{"compound": "B2 AuZn", "space_group": "Pm-3m", "method": "PW91", "density of states within about 0.2 eV of the Fermi level [states/eV per atom]": 0.238}
{"compound": "BiFeO3", "space_group": "R3c", "system": "+1.5% biaxial strain in the (0001) plane", "observed": "unstrained BiFeO3 (rhombohedrally distorted perovskite, R3c): ordered moment = 4.11 μB (single crystal, for Fe)", "method": "rSCAN", "remark": "not the ground state", "density of states within about 0.2 eV of the Fermi level [states/eV per atom]": 0.249, "spin polarisation near the Fermi level [%]": -20.26, "largest spin moment on one atom [μB]": 4.093}
{"compound": "IrNiGeSi", "space_group": "Pmc21", "method": "MS2", "density of states within about 0.2 eV of the Fermi level [states/eV per atom]": 0.323}
{"compound": "TaMoTe4", "system": "sheet", "method": "MS2", "density of states within about 0.2 eV of the Fermi level [states/eV per atom]": 0.670}